Calculated properties

InSb (Fm-3m, no. 225), at the lattice parameters of InAs; r2SCAN meta-GGA; mean NN distance: 2.841 Å; average Sb-site bond length (6 nearest neighbors): 2.841 Å
chalcopyrite MgSiP2 (I-42d, no. 122); DFT (PBE); computed direct band gap: 1.378 eV [measured: band gap 2.34 eV (chalcopyrite, UV-vis-NIR transmittance)]
HfMoSe2Te2, two-dimensional (2D) nanosheet; DFT (PBE) (remark: doubtful); electron work function: 5.00 eV
wurtzite AlSb (P63mc, no. 186), shear strain of +3% between the [11-20] and [0001] directions; DFT (PBE) (remark: doubtful); ε_∞ (isotropic average): 11.83 [measured: unstrained AlSb (cubic, F-43m): electronic permittivity 10.2]
Ag2TaNbO6 (R-3, no. 148); optB88-vdW; electron band mass: 0.46 mₑ
TiMoN2 (P-6m2), on the lattice of ZrMoN2; DFT (PBEsol); density of states N(E) averaged over approximately E_F ± 0.2 eV: 0.684 states/eV per atom; average Fermi velocity: 2.262 10⁵ m/s
MoWTe4 (P-3m1); HSE06@PBE; computed direct band gap: 1.361 eV
KBi2 (Fd-3m, no. 227), (001) in-plane biaxial strain of +3.6%; DFT (PBEsol) (remark: doubtful); density of states N(E) averaged over approximately E_F ± 0.2 eV: 0.589 states/eV per atom
alpha-NiS (P63/mmc, no. 194), at the lattice parameters of NiAs; DFT (PBE); mean NN distance: 2.456 Å; average S-site bond length (6 nearest neighbors): 2.456 Å
SbP, two-dimensional (2D) nanosheet; DFT (PBEsol); CBM depth below vacuum: 3.76 eV
Mg2CoRhNi4C2 (I4/mmm, no. 139); DFT (PBEsol); DOS at E_F: 0.772 states/eV per atom
B1 PbSe, (111) in-plane biaxial strain of -1%; DFT (PBE); unit cell dimension a: 6.198 Å; mass density: 7.986 g/cm^3; mean NN distance: 3.099 Å; shortest Se–neighbor distance in the first coordination shell: 3.099 Å; longest Se–neighbour distance in the first coordination sphere: 3.099 Å; out-of-plane strain ε_⊥ for the (111) orientation: 1.004 % [measured: unstrained PbSe (Fm-3m): density 8.15 g/cm³ (300 K); unstrained PbSe (halite, Fm-3m): a = 6.124 Å (298 K)]
HfZrSi2O8 (I-4m2, no. 119); DFT (PBE) (remark: doubtful); electron band mass: 2.12 mₑ
LiCrS2 (C2/m, no. 12); DFT (PBEsol) (remark: doubtful); electron band mass: 0.67 mₑ
ordered Sn0.5Ge0.5 (I212121, no. 24), (001) in-plane biaxial strain of -2.4%; PET-OMat-S (machine-learned potential); cell volume per atom: 29.2 Å^3/atom
ZrBeSi (P63/mmc), -3% biaxial strain in the (11-20) plane, other dimensions held; PET-MAD-S 1.6 (machine-learned potential) (remark: without LO-TO splitting); highest Γ-point phonon frequency: 760 cm⁻¹
HfTi2VO8 (Cm); SevenNet-0+D3(BJ) (machine-learned potential); G_H: 45.85 GPa; Hill-averaged Young's modulus: 125.9 GPa; Poisson's ratio (Voigt–Reuss–Hill average): 0.373; longitudinal wave velocity of the polycrystalline aggregate: 6.751 km s⁻¹; aggregate shear-wave velocity V_S: 3.038 km s⁻¹; θ_D from the mean sound velocity: 438.1 K
Ti (P6/mmm); r2SCAN meta-GGA; density of states N(E) averaged over approximately E_F ± 0.2 eV: 0.756 states/eV per atom
TaNbTi2Si4 (Pmmm, no. 47), under an applied pressure of 2.5 GPa; LAK; density of states N(E) averaged over approximately E_F ± 0.2 eV: 0.471 states/eV per atom
ordered Mg0.75Zn0.25O (P4/mmm, no. 123), -1.2% [001] uniaxial strain; HSE06@PBE; computed direct band gap: 5.030 eV
Cs2NiO2 (I4/mmm, no. 139), at the lattice parameters of Rb2NiO2; LAK; maximum local spin moment: 1.310 Bohr magnetons
antiperovskite Ca3SnO (Pm-3m), +4.5% shear strain between [001] and [110]; DFT (PBEsol); E(ε) − E(0): 7.344 meV/atom; σ_shear: 2.424 GPa
Na4MgTe2Cl2 (I4/mmm, no. 139); DFT-LDA; computed direct band gap: 1.204 eV
Ca2YNbO6 (Cc, no. 9); r2SCAN meta-GGA (remark: doubtful); harmonic mean of the directional hole effective masses: 5.604 mₑ